| Crystal | Space group | System | Functional | Remark | Result | expt. |
|---|---|---|---|---|---|---|
| HfZr2TiO8 | No. 8 | +2.25% strain applied along the [100] axis | GGA-PBE | - | cell length a 11.45 Å; cell length b 3.949 Å; cell length c 7.879 Å; density ρ 5.381 g/cm3; mean distance to the closest neighbouring atom 2.017 Å; shortest bond length from O to its first coordination sphere 1.925 Å | - |
| CdPbSSe | R3m | +1.6% biaxial strain in the (0001) plane | GGA-PBEsol | - | cell length a 4.132 Å; cell length c 19.53 Å; density ρ 7.427 g/cm3; mean distance to the closest neighbouring atom 2.825 Å; shortest bond length from Se to its first coordination sphere 2.842 Å; longest center-to-vertex distance in the Se coordination polyhedron 3.017 Å | - |
| wurtzite CdSe | - | cell parameters taken from CdS | HSE06@PBE | - | calculated minimum vertical band gap 1.647 eV | unstrained CdSe (P63mc): band gap = 1.7 eV (300 K) |
| Cu | No. 225 | - | TPSS | - | density of electronic states g(E) within roughly 0.2 eV on either side of the Fermi level 0.296 states/eV per atom; mean Fermi speed 11.06 10⁵ m/s | - |
| MoNb4N5 | No. 71 | cell parameters taken from ZrNb4N5 | GGA-PBEsol | - | density of electronic states g(E) within roughly 0.2 eV on either side of the Fermi level 0.495 states/eV per atom | - |
| YbMg2Bi2 | No. 164 | - | GGA-PBE | - | mean atomic volume 30.1 A^3/atom | volume = 29.57 Å³/atom (173 K, diffraction) |
| SnSi3C2Ge2 | No. 156 | - | r²SCAN | doubtful: it includes the strain energy of another functional's geometry | heat of formation 0.23 eV/atom | - |
| ScPb2TaO6 | Pmm2 | - | r²SCAN | - | average electron effective mass 0.33 m_0 | - |
| Ga2AlAs3 | No. 44 | -2% isotropic strain within the (001) plane | GGA-PBEsol | - | frequency of the lowest Γ-point optical mode (negative values denote imaginary frequencies) 73.41 cm^-1 | - |
| CdNiO2 | No. 166 | - | GGA-PBE | - | maximum site-projected spin moment 1.559 μB | - |
| Cu2FCl | No. 123 | - | GGA-PBEsol | - | frequency of the lowest Γ-point optical mode (negative values denote imaginary frequencies) -93.72 cm^-1 | - |
| Co3PtTe4 | No. 10 | - | LDA | - | magnetization M 0.00 μB per atom | - |
| NbBiCl | No. 156 | - | optB88-vdW | - | heat of formation -0.53 eV/atom | - |
| Ta4BC | No. 125 | - | GGA-PBEsol | - | mean atomic volume 13.0 A^3/atom | - |
| Fe6PdNi | P4/mmm | - | r²SCAN | - | density of electronic states g(E) within roughly 0.2 eV on either side of the Fermi level 0.634 states/eV per atom; spin polarization around the Fermi energy -60.67 %; maximum site-projected spin moment 3.123 μB | - |
| Zn5Ge | No. 155 | +1.5% isotropic strain within the (0001) plane | GGA-PBE | - | strain along the (0001) plane normal -2.382 % | - |
| PbZnSSe | Pmm2 | - | GGA-PBEsol | - | heat of formation -0.41 eV/atom | - |
| Sn2Si4C5Ge | P3m1 | -1.5% biaxial strain in the (0001) plane | GGA-PBE | - | cell length a 3.330 Å; cell length c 17.23 Å; density ρ 4.844 g/cm3; mean distance to the closest neighbouring atom 1.984 Å; shortest bond length from Si to its first coordination sphere 1.874 Å; longest center-to-vertex distance in the Si coordination polyhedron 2.016 Å | - |
| FeCo3S8 | R-3 | - | GGA-PBEsol | - | heat of formation -0.56 eV/atom | - |
| W3MoIr2Cu2 | No. 6 | -1.5% isotropic strain within the (010) plane | r²SCAN | - | mean atomic volume 14.1 A^3/atom | - |
| WO3 | No. 221 | +0.8% isotropic strain within the (001) plane | GGA-PBEsol | - | mean atomic volume 14.0 A^3/atom | unstrained WO3 (P21/c): volume = 13.22 Å³/atom (diffraction) |
| Zn4S3Se | No. 156 | - | HSE06@PBE | - | calculated Eg 2.77 eV | - |
| cubic KCdF3 | No. 221 | - | GW (G₀W₀@PBE) | - | calculated Eg 6.16 eV | - |
| GaAl2Sb3 | No. 156 | - | GGA-PBEsol | - | elastic-constant Debye temperature TD 271.6 K | - |